We ran r2SCAN on La4O4Se3 (space group Amm2, No. 38) and found that its computed band gap is 1.8 eV. As measured, it has an optical gap of 1.9 eV (roughly, at an unstated temperature, by diffuse reflectance).
We ran HSE06 on Pr3CdN (space group Pm-3m) (remark: 4f levels left out) and found that its computed band gap is 0.0 eV.